DFT results

According to r2SCAN meta-GGA, BeAs2O6 in P-31m has a high-frequency dielectric constant ε_∞ (r2SCAN) of 3.87.

At the r2SCAN meta-GGA level, ThSbS in Immm shows a magnetic moment per atom of 0.00 Bohr magnetons per atom.

According to DFT (PBEsol), BaAsH in Cmcm has a clean-limit coherence length of 96 nm, a λ × mean-squared phonon energy of 669 meV², a spread of SC gap Δ(k) over the FS of 84 %, a London magnetic penetration depth of the defect-free crystal of 102 nm and an ω_log of 12.2 meV.

At the vdW-DF3-opt2 level, TlTaS3 in Pnma shows a volume per atom of 22.9 A^3/atom. Measurements on it find a volume of 22.97 Å³/atom (diffraction).

According to HSE06 hybrid DFT, In2TeSe2 in R-3m has a computed energy band gap of 0.00 eV.

According to r2SCAN meta-GGA, Tm2AlGe3 in Pnma has a theoretical density of 7.98 g cm⁻³, an energy relative to competing phases of 11 meV per atom and a total DOS at the Fermi energy of 0.30 per eV per atom.

At the r2SCAN+rVV10 level, Tl4BaI6 in I4/mmm shows a shear modulus μ of 9.1 GPa and an E-modulus of 23.9 GPa.

According to HSE06 hybrid DFT, InSiTe3 in P-31m has a computed lowest direct bandgap of 1.19 eV.

At the r2SCAN+rVV10 level, Nb3CAs2 in P63/mmc shows a volume per atom of 15.3 A^3/atom.

According to r2SCAN meta-GGA, Li2SrTl in Fm-3m has a volume per atom of 24.5 A^3/atom.

At the PBEsol with the coupling to phonons level, LaIrSi2 in Cmcm shows a linear specific heat coefficient of 6.97 mJ/(mol K²).

At the anisotropic Eliashberg theory in PBEsol level, Hf2Zn in I4/mmm shows a T_c (aniso. Eliashberg) of 0.6 K.

At the r2SCAN meta-GGA level, YOs2B2 in Fddd shows a volume per atom of 14.6 A^3/atom.

According to r2SCAN meta-GGA, K2TaO3(OH) in Cm has a formation energy of -2.36 eV atom⁻¹.

At the Boltzmann equation in r2SCAN+rVV10 level, Ba3MoO3N2 in Fmm2 (temperature: 300) shows a directionally averaged lattice thermal conductivity κ_L at room temperature from the r2SCAN phonon BTE of 1.23 W m⁻¹ K⁻¹.

According to Boltzmann equation in r2SCAN+rVV10, MgPo in F-43m (temperature: 300) has an isotropically averaged lattice contribution to the thermal conductivity at room temperature (vdW-corrected r2SCAN) of 8.35 W m⁻¹ K⁻¹.